Calculated properties

At the DFT (r2SCAN) level, a Cl_S center in a sheet of molybdenum disulphide (7.14% Cl) (remark: doubtful) shows a work function of 4.4 eV.
At the DFT (r2SCAN) level, the (112̄0) surface plane of Pb₂SSe (space group #166) (4.2 Å film) shows an electron affinity of 3.0 eV.
At the DFT (PBE) level, Co₄TiSc (space group #216) (remark: doubtful) shows a lattice constant a of 6.777 Å.
At the DFT (r2SCAN) level, HgMnRbCsF₆ (space group #216) shows a largest spin moment on one atom of 2.906 μB.
According to r2SCAN+rVV10, a 2D sheet of SnGeTe₂ (remark: doubtful) has an ionization potential of 4.5 eV.
Experimentally, BaO2 (I4/mmm) has a formation enthalpy of -634 kJ/mol (298 K). At the r2SCAN+rVV10 level, tetragonal BaO2 (space group I4/mmm) shows a formation energy of -2.1 eV per atom.
According to PBE+D3(BJ), WNbS₂Se₂ (space group #8) has a formation energy of -0.9 eV per atom.
According to SevenNet-0 (machine-learned potential), the (010) surface plane of Cu₂RbCsO₄ (space group #38) (5.1 Å film) has a surface energy of 0.2 J/m².
According to BLYP, WRuSi (space group P31m) (remark: doubtful: the average over energy may be far from the value at the Fermi level itself, and can even change the other way) has a density of states within about 0.4 eV of the Fermi level of 0.869 states/eV per atom.
At the RPBE level, Se substituting for F in rutile MnF2 (space group P42/mnm) (1 in 16) (remark: doubtful) shows a net spin moment of the cell of 0.236 μB and a largest spin moment on one atom of 4.632 μB.
According to DFT (PBEsol), the (112̄0) surface plane of NbLiS₃ (space group #148) (12.3 Å film) has a mean distance to the nearest neighbour of 2.344 Å, a distance between the film's outermost nuclei of 12.23 Å and a shortest distance between two atoms of 2.207 Å.
At the PET-OMat-S (machine-learned potential) level, the (100) surface plane of orthorhombic lutetium chromite (8.2 Å film) (remark: not the ground state) shows a surface energy of 1.6 J/m².
At the DFT (PBE) level, the (100) surface plane of Hg₂Ca₃ (space group #127) (4.2 Å film) shows a work function of 3.0 eV.
According to HSE06@PBE, the (010) surface plane of HfCs₂S₃ (space group #11) (7.7 Å film) has a calculated smallest direct gap of 3.683 eV.
At the DFT (r2SCAN) level, P substituting for O (next to 2 Ti) in Y3TiO6 (space group P-62m) (5.56% P) shows a density of states within about 0.4 eV of the Fermi level of 0.294 states/eV per atom, a spin polarisation near the Fermi level of 59.28 %, a net spin moment of the cell of 1.793 μB and a largest spin moment on one atom of 0.516 μB.
Experiment gives LaCoNi4 (CaCu5 type, P6/mmm) a formation enthalpy of -147.3 kJ/mol (298 K). At the DFT (PBEsol) level, LaCoNi4 (space group Cmmm) shows a formation energy of -0.2 eV per atom.
According to PET-MAD-S 1.6 (machine-learned potential), WP (space group P-6m2) has a formation energy of -0.4 eV per atom.
In experiments on bulk ZnSnO3 (R-3), the optical gap is 3.7 eV (at an unstated temperature, by optical absorption). At the DFT (PBE) level, the (001) surface plane of zinc metastannate (space group #12) (7.7 Å film) shows a calculated smallest direct gap of 1.657 eV.
At the PET-MAD-S 1.6 (machine-learned potential) level, In2GaSb2Bi (space group Imm2) shows a bulk modulus of 40 GPa.
According to DFT (PBE), a neutral Hg vacancy in HgSiN2 (space group R3m) (28-atom cell) (remark: doubtful) has a density of states within about 0.4 eV of the Fermi level of 0.266 states/eV per atom.
At the DFT (LDA) level, MnFeNi2 (space group Pmmm) (remark: not the ground state; doubtful: it includes the strain energy of another functional's geometry) shows a formation energy of 0.0 eV per atom.
At the DFT (LDA) level, the (110) surface of anatase IrO2 (space group I41/amd) (6.8 Å film) (remark: doubtful: it includes the strain energy of another functional's geometry) shows a surface energy of 2.1 J/m².
Measurements on bulk CdS (P63mc) find a band gap of 2.5 eV (298 K). According to DFT (PBEsol), the (101̄0) surface plane of wurtzite cadmium sulphide (3.6 Å film) has a calculated band gap of 2.0 eV.
According to PBE+D3(BJ), a 2D sheet of BiNaAsBr (space group #160) (2 layers) has a mean distance to the nearest neighbour of 2.754 Å, a height between the outermost atoms of 12.50 Å and a mean spacing of the layers of 7.637 Å.
At the DFT (LDA) level, the (10-10) surface of ZrTiN2 (space group R-3m) (5.3 Å film) shows a density of states within about 0.2 eV of the Fermi level of 0.595 states/eV per atom.
At the EAM (force field) level, NiCoFe₂ (space group #123) shows a lowest optical phonon at the zone centre (negative if imaginary) of 192.1 cm⁻¹.
At the DFT (PBE) level, the (101̄0) surface plane of CdI2-type palladium ditelluride (14.1 Å film) shows a mean distance to the nearest neighbour of 2.690 Å, a distance between the film's outermost nuclei of 12.93 Å and a shortest distance between two atoms of 2.683 Å.
Experiment gives ZrP2 (Pnma) a volume of 16.69 Å³/atom (diffraction). At the DFT (PBEsol) level, ZrP2 (space group Pnma) shows a volume of 16 Å³ per atom.
At the PET-OMat-S (machine-learned potential) level, CuZnS4 (space group P21/c) shows a volume of 17 Å³ per atom.
According to vdW-DF-cx, a 2D sheet of CdCl2-type cobalt(II) chloride (space group #166) (1 layer) has a work function of 6.1 eV.
At the DFT (PBE) level, Te substituting for As (site 2 of 2) in Ga2SbAs (space group Pmm2) (1 in 6) shows a substitution energy of 0.4 eV.
At the DFT (r2SCAN) level, a Ti_Hf center in Zr₃HfN₄ (space group #65) (1 in 4) shows a lattice constant a of 6.457 Å, a lattice constant b of 9.105 Å, a lattice constant c of 3.218 Å, a mean distance from the doped site to its 6 nearest neighbours of 2.239 Å and a change in volume per atom of -0.860 %.